First-principles data

gas-phase reaction [W(OMe)5]2 → 2 W(OMe)5 | ωB97M-V//PBE0-D3(BJ) (remark: not checked against measurements; a ground state's spin is unsure) | enthalpy change of dissociation at 298 K: 170.5 kJ/mol | ΔG$_r$ at 298 K and 1 bar: 93 kJ/mol | ΔG$_r$ at 500 K and 1 bar: 43 kJ/mol | ΔG$_r$ at 700 K and 1 bar: -5 kJ/mol
CoSi2 in Fm-3m, interstitial Nb | RPBE (remark: not checked against measurements) | formation energy relative to the most stable Nb site in the extreme Co-rich limit, where a native defect has zero formation energy: 0.00 eV | formation energy relative to the most stable Nb site in the extreme Si-rich limit, where a native defect has zero formation energy: 0.00 eV | defect formation energy relative to the lowest-energy Nb site, with chemical potentials halfway between their extremes: 0.00 eV
Sc–Xe pair (neutral atoms, isolated), projectile: Sc, target: Xe at rest, energy: lab frame, scattering: classical, potential: repulsive part, state: lowest found | scalar-relativistic r2SCAN (remark: not checked against measurements) | nuclear stopping power per unit atomic number density at 134 eV: 261 eV Å² | nuclear stopping power per unit atomic number density at 403 eV: 460 eV Å² | nuclear stopping power per unit atomic number density at 1342 eV: 760 eV Å² | nuclear stopping power per unit atomic number density at 4027 eV: 1150 eV Å²
pristine ruthenium (0001) substrate, Sn atom (in C6H18N3Sn; bonded to 3 N, and to Ru of the surface) of reacted Sn(NMe2)4 (split into C6H18N3Sn (on Ru) and C2H6N (on Ru)), at a coverage of 0.99/nm² | RPBE ΔSCF on r2SCAN+rVV10 geometries (remark: not checked against measurements; other products may be lower) | core-level Sn 3d5/2 binding-energy shift (relative to Sn bonded to 4 N in gaseous Sn(NMe2)4, after adding the adsorbate-free surface's work function): -0.90 eV
4H-SiC in #186, Ga-for-C substitution (Ga$_{\mathrm{C}}$), 4H, hexagonal carbon site, -1 charge state, electron-phonon scattering neglected, isotropic average | HSE06 (partly with r2SCAN force constants) + T-matrix and Boltzmann transport (remark: the same calculation in r2SCAN missed its lab check on dopants that give free carriers; the defect's scattering is probably a little low) | threshold defect concentration (10% decrease in lattice thermal conductivity κ$_{lat}$, 300 K): 1.7e+18 cm^-3 | threshold defect concentration (50% decrease in lattice thermal conductivity κ$_{lat}$, 300 K): 4.5e+19 cm^-3
V$_4$Zn$_5$ in #139 | rev-vdW-DF2 | V/N: 13.8 A^3/atom [measured: volume 14.22 Å³/atom (diffraction)]
the gas-phase reaction Fe(guan)3 → Fe(guan)2 + guan, guan: N,N'-diisopropyl-2-dimethylamidoguanidinato | a collision-limit estimate on ωB97M-V//PBE0-D3(BJ) (remark: not checked against measurements; a ground state's spin is unsure) | log10 of the upper limit to the high-pressure-limit rate constant (s⁻¹) at 200 °C: 4.5 | log10 of the upper limit to the high-pressure-limit rate constant (s⁻¹) at 300 °C: 7.6 | log10 of the upper limit to the high-pressure-limit rate constant (s⁻¹) at 400 °C: 9.8
a-InGaZnO$_4$ (low density, 4.75 g/cc), Ga atom (neighbours O at 1.90, 1.91, 1.95, 2.06 and 2.15 Å; nearest metal In at 3.11 Å; 2.55 Å from the defect) at interstitial H (charge +1; as a hydroxyl; nearest metals Zn at 2.5 Å, Ga at 2.6 Å, Zn at 2.6 Å, In at 2.6 Å and In at 2.8 Å) | LAK ΔSCF on r2SCAN geometries (remark: not checked against measurements; a learned potential made the glass; without the cell's charged background, about 0.2 eV higher per unit of positive charge) | XPS chemical shift ΔE$_b$ of the Ga 2p level relative to its mean in the defect-free film: 0.82 eV
gaseous AlMe2(SiCl3)⁺, doublet, rearranged, cation of: dimethyl(trichlorosilyl)aluminium | ωB97X-D3(BJ) | Al Hirshfeld charge: 0.69 e | Hirshfeld spin population on the Al atom: 0.01
amorphous mixed oxide of indium, gallium and zinc in the atomic proportions 3:1:1, O atom (bonded to 2 In and 2 Ga; 3.04 Å from the defect) at interstitial H (charge +1; as a hydroxyl; nearest metals In at 2.6 Å, Zn at 2.7 Å, In at 2.7 Å, Ga at 2.7 Å and In at 2.8 Å) | r²SCAN (remark: not checked against measurements; a learned potential made the glass; without the cell's charged background, about 0.2 eV higher per unit of positive charge; with the core hole its sign may differ) | O 1s binding energy shift in the initial-state approximation, relative to the O mean in the pristine film: 0.31 eV | initial-state O 1s core-level shift (CLS) from the same atom's binding energy in the pristine structure: 0.11 eV
α-Al$_2$O$_3$ in #167, C–vacancy defect pair (C$_{\mathrm{O}}$–V$_{\mathrm{O}}$), charge -1, spin 1/2, about C1 symmetry, nucleus: Al with 5 O at 1.89 to 2.08 Å and 1 C at 1.91 Å, 5.68 Å from the atom with the most spin | HSE (remark: the isotropic part lacks core polarization) | ²⁷Al isotropic hyperfine coupling constant: 110 MHz | b(²⁷Al) = (A$_∥$ − A$_{iso}$)/2: 5.77 MHz
conversion of the ring species cyclo[CH$_2$CH$_2$CH$_2$CH$_2$CH$_2$CH]* to cyclo[CH$_2$CH$_2$CH$_2$CH$_2$CHCH]* with release of H* onto Ni(111) | r2SCAN+rVV10//rev-vdW-DF2 (remark: the same calculation in rev-vdW-DF2 missed its lab check) | forward barrier E$_a$,fwd, referenced to the adsorbed reactant: 0.32 eV
solid C10H32Si6 (SMILES C[SiH]1[Si](C)(C)[Si](C)(C)[SiH](C)[Si](C)(C)[Si]1(C)C), 2 formula units per primitive cell of the P21/c molecular crystal | rev-vdW-DF2 (remark: this method missed its lab check on differences between like compounds) | ΔZPVE (solid → vapor): -3.5 kJ/mol
Rh$_2$B in #62, r2SCAN-relaxed structure, b < a < c | LAK | (ρ₀λ)_a, constant mean free path: 11.5 ×10⁻¹⁶ Ω m² | ρλ along the b axis at constant λ: 10.3 ×10⁻¹⁶ Ω m² | c-axis ρ₀λ figure of merit in the constant-mean-free-path approximation: 16.6 ×10⁻¹⁶ Ω m² | product of bulk resistivity and electron mean free path ρ$_{0λ}$ (constant λ, conductivity averaged over directions): 12.3 ×10⁻¹⁶ Ω m²
hydrogen-passivated Si$_{0.5}$Ge$_{0.5}$(100)-2×1 surface with a single H bonded to every dimer atom, etch step (*Si)GeH3 + *Si-H → *Si + *Si + GeH4(g) (GeH4 leaving, with a neighbour's H; once the site has reacted with 2 H2), surface Ge with pre-reaction bonds to H of 1.53, 1.53 and 1.54 Å and to Si of 2.39 Å, of which the 2.39 Å one breaks, lateral cell area 1.22 nm² | r2SCAN+rVV10 (remark: this method missed its lab check on barriers; one random arrangement of the alloy) | reaction barrier height: 2.12 eV
HfSiO4 in I41/amd, Ga on Hf's site | DD-RSH-CAM (remark: a further charge may be stable; this method missed its lab check) | highest thermodynamically stable charge state: 1 e | minimum stable charge state: -3 e
YRu$_2$Si$_2$ in #139, (100) surface orientation, [010] transport direction, no grain boundaries, purely diffuse surface scattering | r2SCAN + a Boltzmann size-effect model (remark: not checked against measurements; its bulk resistivity comes from a calculation that missed its lab check) | square-wire resistivity at 295 K and 5 nm linewidth: 58.6 micro-ohm cm | square-wire resistivity at 295 K and 10 nm linewidth: 37.7 micro-ohm cm | square-wire resistivity at 295 K and 20 nm linewidth: 27.4 micro-ohm cm
LaIr$_2$As$_2$ in #129, r2SCAN-relaxed structure | r2SCAN + Boltzmann transport with a constant mean free path (remark: this method missed its lab check) | apparent carrier concentration from the magnitude of the mean Hall coefficient at 295 K: 2.43 ×10²² cm⁻³ | 295 K Hall mobility per nm of MFP: 1.25 cm²/(V s)
gaseous tris(dimethylamido)bismuth (Bi(NMe2)3), C atom (bonded to 3 H and N; one of 6 alike), isolated gas-phase molecule | r2SCAN on r2SCAN+rVV10 geometries | Bader atomic charge q(C) in the electronic ground state: 0.51 e | QTAIM charge of C in the presence of the core hole, including the hole's charge: -0.74 e | range of initial-state C 1s core-level shifts among like atoms (max − min): 0.27 eV
amorphous HfO2 with 6.7 OH per nm², surface Hf atom (bonded to 6 O, and to Br of the adsorbate; 3.1 Å below the adsorbate-free surface's top heavy atom) beside intact adsorbed HfBr4, coverage 0.84 per nm² | r2SCAN on r2SCAN+rVV10 geometries (remark: one small patch, and a learned potential made the glass) | Bader atomic charge q(Hf) in the electronic ground state: 2.64 e | QTAIM charge of Hf in the presence of the core hole, including the hole's charge: 2.77 e
the reaction cyclo[CH(SiCl)CHCHCHCH]* → (Cp)* + SiCl* on Ni/Si-terminated NiSi(010) (axes b < a < c) | RPBE//rev-vdW-DF2 | forward barrier E$_a$,fwd, referenced to the adsorbed reactant: 0.58 eV
clean (110) surface of tungsten, reaction HfCp(NMe2)3 → C11H22HfN3* + H* (by C-H scission; HfCp(NMe2)3 = (cyclopentadienyl)tris(dimethylamido)hafnium) at a full inhibitor layer of benzaldehyde (bound by benzaldehyde → C7H5O* + ½ H2; 2.0 per nm²), 1.48 nm² supercell, gas pressure 10 Pa | transition-state theory on rev-vdW-DF2//r2SCAN+rVV10 (remark: not checked against measurements; a product has no bond to the surface, and might desorb; an unconfirmed saddle; with estimated vibrations) | common logarithm of the rate coefficient for the reverse process (per second) at 250 °C: 6.4
Ta in Im-3m, Mn on Ta's site at the coherent twin boundary on (112), after sliding sideways from the ideal structure | r²SCAN (remark: not checked against measurements; the reference site may not be converged) | E$_{seg}$ at the site nearest the fault plane, negative for binding: -0.063 eV
free-standing ZrO$_2$ slab (parent phase: polar orthorhombic Pca21, orientation: (111), cation layers: 3), polar axis along c, clean surfaces | r2SCAN on r2SCAN+rVV10 geometries (remark: not checked against measurements) | energy of the uncleaved crystal above the bulk monoclinic phase (space group P21/c): 50.0 meV per cation | vacuum-level shift on going from the negatively to the positively polarised face: -0.78 eV